Calculated properties

formula	space group	case	functional	result	expt.
tetragonal SrBePH	P4/nmm, no. 129	-	G0W0@r²SCAN	calculated direct–fundamental quasiparticle gap difference (G₀W₀, electron–hole interaction neglected) 0.00 eV	-
rhombohedral HoLuS3	R3c, no. 161	-	r²SCAN+rVV10	D_calc 6.01 g/cm^3; energy relative to competing phases 20 meV atom⁻¹	-
tetragonal Li2SrTiO4	I-42m, no. 121	-	DFT-HSE06	calculated bandgap 6.6 eV	-
triclinic AlSiO2(PO4)	P1, no. 1	-	DFT-r2SCAN	magnetic moment 0.0 μB/atom	-
Sn2Mo3O8	Cm	-	r²SCAN+rVV10	K_0 49 GPa	-
OsBe3	Pmmn	-	DFT-r2SCAN	ΔH_f -0.3 eV atom⁻¹	-
SrFeH8	I4mm	-	DFT-r2SCAN	ΔH_f -0.2 eV atom⁻¹	-
hexagonal Sr4Cd3Si5	P-6m2, no. 187	-	DFT-r2SCAN	K_0 49 GPa	-
triclinic LiClO4·H2O	P1, no. 1	-	r²SCAN+rVV10	calculated min. direct gap 6.76 eV	-
tetragonal V6WRe	P4/mmm, no. 123	-	DFT-r2SCAN	average volume per atom 14 Å³/atom	-
orthorhombic CsAgCl2	-	-	DFT-HSE06	calculated min. direct gap 4.25 eV	-
K2Ta3I9	C2/m	-	rev-vdW-DF2	ΔH_f -0.7 eV atom⁻¹	-
BaCaSn	Pnma	temperature: 300, doping: 20	r²SCAN's bands with HSE06's correction to the gap (with spin-orbit coupling)	calculated band gap with SOC (negative for band overlap) 0.59 eV	-
orthorhombic Au3Ga	Pmmn, no. 59	-	DFT-r2SCAN	magnetic moment 0.0 μB/atom	-
tetragonal manganous oxide (MnO)	P42/mnm, no. 136	-	DFT-r2SCAN	average volume per atom 13 Å³/atom	MnO (Fm-3m): volume 11.02 Å³/atom (diffraction)
tetragonal calcium nitride fluoride (Ca2NF)	I41/amd, no. 141	-	DFT-HSE06	calculated bandgap 2.8 eV	-